First-principles data

According to DFT-r2SCAN, As₃Mo₂P₅W₂ [Cm, #8] (at 3 GPa) has a unit cell dimension a of 15.23 Å, a lattice parameter b of 3.195 Å, a lattice constant c of 10.16 Å, a calculated density of 8.453 g/cc, an average nearest-neighbor distance of 2.320 Å and a shortest As nearest-neighbour distance of 2.251 Å.

According to DFT-r2SCAN, Pd4AuCuSn4 [Pm] has a unit cell dimension a of 5.538 Å, a lattice parameter b of 4.459 Å, a lattice constant c of 7.670 Å, a calculated density of 10.18 g/cc, an average nearest-neighbor distance of 2.653 Å and a ∠(a, c) of the conventional cell of 91.13 deg.

According to DFT-HSE06, Ca4H6BrCl [C2/m] (+1.5% uniaxial strain along [010]) has a unit cell dimension a of 15.06 Å, a lattice parameter b of 3.937 Å, a lattice constant c of 6.688 Å, a calculated density of 2.639 g/cc, an average nearest-neighbor distance of 2.418 Å and a shortest Cl nearest-neighbour distance of 3.040 Å.

According to DFT-r2SCAN, YSc2AlN4 [C2/m] has a unit cell dimension a of 10.58 Å, a lattice parameter b of 3.188 Å, a lattice constant c of 5.576 Å, a calculated density of 4.689 g/cc, an average nearest-neighbor distance of 2.198 Å and a ∠(a, c) of the conventional cell of 99.59 deg.

According to rVV10, C23H11F5O2S2 [P-1] (at 1.5 GPa) has a unit cell dimension a of 7.855 Å, a lattice parameter b of 9.662 Å, a lattice constant c of 12.00 Å, a calculated density of 1.899 g/cc, an average nearest-neighbor distance of 1.262 Å and a shortest C nearest-neighbour distance of 1.081 Å. In experiments on C23H11F5O2S2 (P-1), a = 8.326, b = 9.951, c = 12.787 Å (293 K, X-ray diffraction, on the paper's own axes).

At the DFT-r2SCAN level, 413 MAX phase AlN₃Ti₄ shows a unit cell dimension a of 2.985 Å, a lattice constant c of 23.41 Å, a calculated density of 4.788 g/cc and an average nearest-neighbor distance of 2.182 Å. When AlN3Ti4 (P63/mmc) is measured, a = 2.988 Å (hexagonal) and the density is 4.7 g/cm³ (413 MAX phase).

At the DFT-r2SCAN level, Al₄CoRh₂ [P4/mmm, #123] shows a unit cell dimension a of 4.148 Å, a lattice constant c of 5.721 Å, a calculated density of 6.286 g/cc and an average nearest-neighbor distance of 2.515 Å.

At the DFT-r2SCAN level, Hf2Zr3N4 [P-3m1] (-1.5% biaxial strain in the (0001) plane) shows a unit cell dimension a of 3.172 Å, a lattice constant c of 13.36 Å, a calculated density of 9.799 g/cc, an average nearest-neighbor distance of 2.252 Å, a shortest Hf nearest-neighbour distance of 2.215 Å and a longest Hf–X distance (X = first-shell neighbor) of 2.232 Å.

According to DFT-r2SCAN, CsCl-type RuTa has a unit cell dimension a of 3.159 Å, a calculated density of 14.86 g/cc and an average nearest-neighbor distance of 2.736 Å. As measured, it has a = 3.187 Å (diffraction). As measured, RuTa (L1_0, P4/mmm) has a density of 14.83 g/cm³.

According to r2SCAN+D3(BJ), 1T-PtSe2 [P-3m1] (+0.75% biaxial strain in the (0001) plane) has a unit cell dimension a of 3.761 Å, a lattice constant c of 5.106 Å, a calculated density of 9.373 g/cc, an average nearest-neighbor distance of 2.520 Å, a shortest Se nearest-neighbour distance of 2.520 Å and a longest Se–X distance (X = first-shell neighbor) of 2.520 Å. Measurements on unstrained PtSe2 (Cd(OH)2 type, P-3m1) find a = 3.728, c = 5.081 Å (293 K, X-ray powder diffraction). Measurements on unstrained PtSe2 (P-3m1) find a density of 9.53 g/cm³.

At the DFT-PBEsol level, ordered Sr₀.₂Ca₀.₈O [C2/m, #12] shows a unit cell dimension a of 11.38 Å, a lattice parameter b of 3.427 Å, a lattice constant c of 8.416 Å, a calculated density of 3.812 g/cc, an average nearest-neighbor distance of 2.369 Å and a ∠(a, c) of the conventional cell of 119.5 deg.

At the DFT-r2SCAN level, AlCu₂GaY [I4mm, #107] (at 5 GPa) shows a unit cell dimension a of 4.098 Å, a lattice constant c of 9.723 Å, a calculated density of 6.359 g/cc and an average nearest-neighbor distance of 2.527 Å.

According to DFT-PBEsol, MnCo3Pt2Ni2 [P-4m2] (at 4 GPa) has a unit cell dimension a of 3.613 Å, a lattice constant c of 7.200 Å, a calculated density of 13.06 g/cc and an average nearest-neighbor distance of 2.522 Å.

According to DFT-r2SCAN, Hf₂MoN₂Ti [Amm2, #38] has a unit cell dimension a of 3.160 Å, a lattice parameter b of 7.483 Å, a lattice constant c of 6.961 Å, a calculated density of 10.67 g/cc and an average nearest-neighbor distance of 2.096 Å.

At the DFT-r2SCAN level, In2Ga3As5 [Imm2] (+2% biaxial strain in the (001) plane) shows a unit cell dimension a of 4.210 Å, a lattice parameter b of 21.14 Å, a lattice constant c of 5.718 Å, a calculated density of 5.309 g/cc, an average nearest-neighbor distance of 2.502 Å and a shortest As nearest-neighbour distance of 2.470 Å.

At the DFT-r2SCAN level, BiSbSc₈Te₆ [Fmm2, #42] (-2% uniaxial strain along [010]) shows a unit cell dimension a of 8.485 Å, a lattice parameter b of 13.34 Å, a lattice constant c of 14.68 Å, a calculated density of 5.820 g/cc, an average nearest-neighbor distance of 2.939 Å and a shortest Bi nearest-neighbour distance of 2.968 Å.

According to DFT-r2SCAN, GaInN₂Y₄ [P6̄m2, #187] has a unit cell dimension a of 3.532 Å, a lattice constant c of 15.18 Å, a calculated density of 5.752 g/cc and an average nearest-neighbor distance of 2.623 Å.

According to DFT-PBEsol, CrMo₂N₂Nb [P4mm, #99] (+3% biaxial strain in the (001) plane) has a unit cell dimension a of 3.124 Å, a lattice constant c of 7.424 Å, a calculated density of 8.359 g/cc, an average nearest-neighbor distance of 2.047 Å, a shortest N nearest-neighbour distance of 1.972 Å and a longest N–X distance (X = first-shell neighbor) of 2.218 Å.

According to DFT-r2SCAN, SrHgGeSe4 [Ama2] (at 2 GPa) has a unit cell dimension a of 10.71 Å, a lattice parameter b of 10.62 Å, a lattice constant c of 6.658 Å, a calculated density of 5.936 g/cc, an average nearest-neighbor distance of 2.492 Å and a shortest Sr nearest-neighbour distance of 3.134 Å. As measured, SrHgGeSe4 (Ama2) has a = 10.838, b = 10.746, c = 6.638 Å (293 K, X-ray diffraction, on the paper's own axes). As measured, SrHgGeSe4 (orthorhombic, Ama2) at ambient pressure has a density of 5.814 g/cm³ (153 K, calculated from the unit cell).

At the DFT-r2SCAN level, O₇Y₅ [C2/m, #12] shows a unit cell dimension a of 10.99 Å, a lattice parameter b of 3.255 Å, a lattice constant c of 9.520 Å, a calculated density of 5.641 g/cc, an average nearest-neighbor distance of 2.271 Å and a ∠(a, c) of the conventional cell of 105.9 deg.

At the DFT-r2SCAN level, Ca₂CrP₃ [P1̄, #2] shows a unit cell dimension a of 6.062 Å, a lattice parameter b of 6.206 Å, a lattice constant c of 7.488 Å, a calculated density of 3.042 g/cc, an average nearest-neighbor distance of 2.414 Å and a shortest Cr nearest-neighbour distance of 2.178 Å.

At the r2SCAN+rVV10 level, La3Se4 [R-3m] shows a unit cell dimension a of 4.385 Å, a lattice constant c of 39.67 Å, a calculated density of 5.524 g/cc and an average nearest-neighbor distance of 2.962 Å.

According to HSE06+D3, CSe2 [P42/mnm] (at 4 GPa) has a unit cell dimension a of 5.010 Å, a lattice constant c of 5.624 Å, a calculated density of 3.998 g/cc, an average nearest-neighbor distance of 1.678 Å and an average first-shell bond length around the Se site of 1.678 Å.

At the DFT-r2SCAN level, ordered Sr₁.₅Ca₁.₅Zn [Pmma, #51] shows a unit cell dimension a of 5.468 Å, a lattice parameter b of 10.08 Å, a lattice constant c of 10.92 Å, a calculated density of 2.834 g/cc and an average nearest-neighbor distance of 3.348 Å.

At the DFT-r2SCAN level, AgSbSn₂ [R3̄m, #166] shows a unit cell dimension a of 4.247 Å, a lattice constant c of 20.11 Å, a calculated density of 7.407 g/cc and an average nearest-neighbor distance of 2.931 Å.

According to DFT-r2SCAN, AgGa [Pm-3m] has a unit cell dimension a of 3.261 Å, a calculated density of 8.504 g/cc and an average nearest-neighbor distance of 2.824 Å. Experimentally, it has a = 3.171 Å (diffraction).

According to r2SCAN+D3(BJ), CCl₂F₃I [Cmce, #64] (-2.4% uniaxial strain along [001]) has a unit cell dimension a of 6.964 Å, a lattice parameter b of 8.060 Å, a lattice constant c of 20.83 Å, a calculated density of 3.032 g/cc, an average nearest-neighbor distance of 1.783 Å and a shortest F nearest-neighbour distance of 1.311 Å.

At the DFT-r2SCAN level, CaSb₂Sc [I4/mmm, #139] shows a unit cell dimension a of 4.516 Å, a lattice constant c of 22.40 Å, a calculated density of 4.779 g/cc, an average nearest-neighbor distance of 3.066 Å, a shortest Sc nearest-neighbour distance of 2.895 Å and a longest Sc–X distance (X = first-shell neighbor) of 3.193 Å.

According to DFT-HSE06, PbSSe₃Zn₃ [Pmm2, #25] (+1.5% uniaxial strain along [010]) has a unit cell dimension a of 4.055 Å, a lattice parameter b of 8.986 Å, a lattice constant c of 5.627 Å, a calculated density of 5.444 g/cc, an average nearest-neighbor distance of 2.505 Å and a shortest Zn nearest-neighbour distance of 2.401 Å.

According to DFT-PBEsol, CeCuHf₂N₄ [Cmcm, #63] (+1.6% biaxial strain in the (001) plane) has a unit cell dimension a of 3.291 Å, a lattice parameter b of 10.92 Å, a lattice constant c of 10.90 Å, a calculated density of 10.45 g/cc, an average nearest-neighbor distance of 2.086 Å and a shortest Hf nearest-neighbour distance of 2.098 Å.

According to HSE06+D3, BrCN [Pmmn, #59] (-1.6% biaxial strain in the (010) plane) has a unit cell dimension a of 4.076 Å, a lattice parameter b of 6.131 Å, a lattice constant c of 5.648 Å, a calculated density of 2.492 g/cc, an average nearest-neighbor distance of 1.363 Å and a shortest N nearest-neighbour distance of 1.156 Å. As measured, unstrained BrCN (Pmmn) has a density of 2.015 g/cm³ (293 K).

According to DFT-r2SCAN, CoNiP₂Sr [F222, #22] (I-4m2 order) has a unit cell dimension a of 5.378 Å, a lattice parameter b of 5.379 Å, a lattice constant c of 11.51 Å, a calculated density of 5.328 g/cc and an average nearest-neighbor distance of 2.420 Å.